DFT results

Calculations on cubic dimagnesium stannide (ε_biax = +1% in the (001) plane) with DFT (PBEsol) yield a volume of 26 Å³/atom. Measurements on unstrained Mg2Sn (Fm-3m) find a volume of 25.80 Å³/atom (diffraction).